First-principles data

At the DFT-PBEsol level, V3Co6ZnGa2 (Immm) shows a bulk modulus of 224 GPa.
At the PET-OMAD-S (machine-learned potential) level, SrCa2Ga3 (P4/mmm) shows a bulk modulus of 35 GPa.
At the HISS level, SrAgSi (P63/mmc) shows a bulk modulus of 53 GPa.
At the DFT-PBEsol level, Ti3N4 (R-3m) shows a bulk modulus of 236 GPa. In experiments on Ti3N4 (I-43d), the bulk modulus is 290 GPa (X-ray P-V equation of state in a diamond anvil cell).
At the PET-OMat-S (machine-learned potential) level, FeMn3B2 (Fmm2) shows a bulk modulus of 213 GPa.
At the MACE-MPA-0 (machine-learned potential) level, MgIn3O (Pm-3m) shows a bulk modulus of 23 GPa.
According to PET-OMat-S (machine-learned potential), Ni2PtAu9 (C2/m) has a bulk modulus of 148 GPa.
According to PET-OMat-S (machine-learned potential), NbRuCo2 (P4/mmm) has a bulk modulus of 224 GPa.
At the DFT-PBEsol level, HfTiZn (P4/nmm) shows a bulk modulus of 120 GPa.
At the PET-OMAD-S (machine-learned potential) level, Ca2SnTe3 (Immm) shows a bulk modulus of 39 GPa.
According to vdW-DF2, MgCd2SeSTe (Cm) has a bulk modulus of 38 GPa.
At the DFT-PBEsol level, BaNb2O6 (C2/m) shows a bulk modulus of 88 GPa.
At the PET-OMAD-S (machine-learned potential) level, MgRhZn (I4mm) shows a bulk modulus of 98 GPa.
At the PET-OMAD-S+D3(BJ) (machine-learned potential) level, CaZn2PI3 (Pm) shows a bulk modulus of 24 GPa.
At the SevenNet-l3i5 (machine-learned potential) level, ordered In0.2Ga0.8N (I-4m2) shows a bulk modulus of 163 GPa.
According to rigid-ion Morse (force field), Ca2MgO3 (P-3m1) has a bulk modulus of 130 GPa.
At the DFT-PBEsol level, Pt9MgAl2 (P-3m1) shows a bulk modulus of 239 GPa.
At the PET-MAD-S 1.6 (machine-learned potential) level, Mg2HgSn (Fm-3m) shows a bulk modulus of 50 GPa.
At the DFT-PBEsol level, MgTaZn2 (Fm-3m) shows a bulk modulus of 110 GPa.
At the DFT-r2SCAN level, Ge2SnTe2S2 (Cm) shows a bulk modulus of 29 GPa.
According to DFT-PBEsol, RbTlO2 (R-3m) has a bulk modulus of 80 GPa.
According to HSE12s, Mg2HfS3O (Cm) has a bulk modulus of 41 GPa.
At the DFT-HSE06 level, Ni2AuCu (P4/mmm) (remark: doubtful) shows a bulk modulus of 130 GPa.
According to DFT-PBEsol, Zn3PCl3 (Pm) has a bulk modulus of 29 GPa.
At the DFT-PBEsol level, 4H-silicon carbide (P63mc) (relaxed from P63mc) shows a bulk modulus of 222 GPa. Experimentally, SiC (P63mc) has a bulk modulus of 220 GPa (4H, 300 K).
According to DFT-PBEsol, HfMoN (P4/nmm) has a bulk modulus of 272 GPa.
At the DFT-PBEsol level, Ca2ZnSSe2 (Cmc21) shows a bulk modulus of 45 GPa.
According to DFT-PBEsol, MgYCu3Ag (R3m) has a bulk modulus of 102 GPa.
According to PET-OMAD-S (machine-learned potential), Al3InGa2As2P4 (C2) has a bulk modulus of 73 GPa.
At the DFT-r2SCAN level, NiPd3Si8 (Pm-3m) shows a bulk modulus of 140 GPa.
According to DFT-PBEsol, MgCd2ZnTe4 (Pmm2) has a bulk modulus of 42 GPa.
According to MACE-MPA-0 (machine-learned potential), Ti3Ir (Immm) has a bulk modulus of 164 GPa.